HSE run on MgTa2N4 (space group No. 148) finished: theoretical energy gap = 3.90 eV
r2SCAN+rVV10 run on Zr6TaIn3C6Bi2 (space group No. 164) finished: theoretical energy gap = 0.00 eV
HSE run on Sn2TeSe (space group Pmc21) finished: theoretical energy gap = 0.85 eV
HSE run on ferropseudobrookite (FeTi2O5) finished: theoretical energy gap = 1.81 eV
HSE run on NaAg2Mg2Ga3S8 (space group No. 3) finished: theoretical energy gap = 2.77 eV
HSE run on Ca3La2Te2O12 (space group No. 14) finished: theoretical energy gap = 5.38 eV
r²SCAN run on Hf3Os4Ga2 (space group No. 139) finished: theoretical energy gap = 0.00 eV
DD-r2SCANH run on Dy2O3 (space group No. 60) (remark: 4f levels left out) finished: theoretical energy gap = 7.02 eV [measured: Dy2O3 (Ia-3): band gap 4.9 eV (optical edge)]
HSE run on K4MgBr6 (space group No. 167) finished: theoretical energy gap = 5.39 eV
r2SCAN+U run on CrTiSbO6 (space group No. 35) finished: theoretical energy gap = 1.79 eV
HSE run on Ta3VSb12O32 (space group No. 1) finished: theoretical energy gap = 2.93 eV
HSE run on SiTe2 (space group R3) finished: theoretical energy gap = 1.95 eV